Formula & Symmetry & Case & Theory & Remark & Result & experiment \\
\hline
Na6HgSn2 & C2/m, #12 & - & PBEsol & - & mean atomic volume 28.3 Å^3/atom & - \\
BaCu2GeS4 & I222, #23 & - & HSE06 & - & mean atomic volume 23.1 Å^3/atom & BaCu2GeS4 (P31): volume 21.65 Å³/atom (diffraction) \\
SrBi2S4 & R3m, #160 & - & r2SCAN+D3(BJ) & - & cell length a 4.140 angstrom; lattice constant c 36.80 angstrom; density 5.782 g cm⁻³; average nearest-neighbor distance ⟨d_NN⟩ 2.793 angstrom; smallest separation between any bismuth atom and another atom 2.726 angstrom & - \\
chalcopyrite CuGaSe2 & - & under biaxial strain of +1.6% in the (110) plane, other dimensions fixed & SevenNet-0 (machine-learned potential) & - & E(ε) − E(0) 4.573 meV atom⁻¹; average in-plane stress (tensile positive) 1.954 GPa & - \\
Pb3Cd2Te5 & R-3m, #166 & - & TM & doubtful: it includes the strain energy of another functional's geometry & formation energy from the elements -0.34 eV/atom & - \\
TaPt3Se8 & C2/m, #12 & +1.6% [001] uniaxial strain & HSE06+D3(BJ) & - & calculated band gap E_g 0.00 eV & - \\
LiCoC4O4 & P-43m, #215 & 8 GPa & HSE06 & - & cell length a 5.296 angstrom; density 1.989 g cm⁻³; average nearest-neighbor distance ⟨d_NN⟩ 1.267 angstrom; shortest center-to-vertex distance in the Co coordination polyhedron 1.687 angstrom; maximum distance from Co to its first-shell neighbors 1.687 angstrom; volume change -14.33 % & LiCoC4O4 (P-43m) at ambient pressure: a = 5.542 Å (crystal structure determination) \\
TiMo3 & Fm-3m, #225 & 5 GPa & PBEsol+DMFT & - & largest screened d-shell local moment in the paramagnetic phase 0.062 μB; max. instantaneous d moment 1.761 μB; ratio of the quasiparticle effective mass to the band mass 1.111 & - \\
rock-salt TiN & Fm-3m, #225 & - & SevenNet-0 (machine-learned potential) & - & mean atomic volume 9.6 Å^3/atom & volume 9.49 Å³/atom (diffraction) \\
InSe & - & sheet & PBEsol & - & E_vac − E_VBM 6.01 eV & - \\
Pb5ZnSe6 & C2/m, #12 & - & r²SCAN & - & calculated band gap E_g 0.92 eV & - \\
SrMg2NiF8 & P2/m, #10 & - & MACE-MPA-0 (machine-learned potential) & - & mean atomic volume 13.4 Å^3/atom & - \\
BeTiIrGa & F-43m, #216 & - & HLE16 & doubtful & average high-frequency dielectric constant 28.56; polarization-averaged long-wavelength refractive index 5.344 & - \\
Cr2TaNb2N5 & P1, #1 & - & PBEsol & - & net spin moment 0.40 μB/atom & - \\
BaC4O4 & I4_1/amd, #141 & - & MS0 & doubtful & average electron effective mass 5.02 mₑ & - \\
CaMgCo4 & F-43m & - & r2SCAN+rVV10 & - & electronic DOS in a window of about ±0.2 eV centered on the Fermi energy 0.765 states/eV per atom; spin polarization around the Fermi energy -71.85 %; largest on-site spin moment 1.710 μB & - \\